C2H4CdCl2N4 (P21/c): theory against experiment

### Volume
| source | value | notes |
|---|---|---|
| r²SCAN+rVV10 | 12.19 Å³/atom | calculated |
| expt. | 12.61 Å³/atom | 298 K, diffraction |